First-principles data

Formula  Space group  observed  Functional  Cell volume per atom [Å³ per atom]
rhombohedral BaTiO3  R3m  volume 12.85 Å³/atom (diffraction)  r²SCAN  13